Measurements on Li2AuGa (F-43m) find a = 6.188 Å. With DFT-PBE, we obtain for Li2AuGa (F-43m) a lattice constant a of 6.254 Å, a density ρ of 7.617 g/cm3 and a mean nearest-neighbor separation of 2.708 Å.
Calculations on As3 Ga1 In2 (P3m1) (at the lattice parameters of In2GaP3) with DFT-PBE (remark: doubtful: the gap is so narrow that the bands may be crossed or inverted) yield a theoretical band gap of 0.03 eV.
With MACE-MPA-0 (machine-learned potential), we obtain for Ce3Ga (Pm-3m) (at 1.5 GPa) a mean atomic volume of 24.5 Å³/atom.
With DFT-PBEsol, we obtain for CsCl-type MnNi (+1.2% (110) biaxial strain) (remark: not the ground state) a DOS within ~0.4 eV of EF of 0.834 states/eV per atom and a maximum site-projected spin moment of 3.342 Bohr magnetons.